formula	space group	theory	K0 [GPa]	measured
Mg2CdZnO4	P4mm, tetragonal	MACE-MPA-0+D3(BJ) (machine-learned potential)	144	-
SrCu2P	I-4m2, tetragonal	PET-OMat-S (machine-learned potential)	64	-
zircon-type ScVO4	I41/amd	r2SCAN meta-GGA	164	bulk modulus = 178 GPa (zircon, 300 K, high-pressure powder XRD)
HfMo3	P4/mmm, tetragonal	HSE06 hybrid DFT	226	-
V2WTi2	R-3m, rhombohedral	SevenNet-l3i5 (machine-learned potential)	173	-
Y2AuCu	Amm2, orthorhombic	PET-MAD-S 1.6 (machine-learned potential)	74	-
CaBiN	Pmmn, orthorhombic	PET-OMAD-S (machine-learned potential)	52	-
Zn4SSe2Te	Pmm2, orthorhombic	PET-OMAD-S (machine-learned potential)	61	-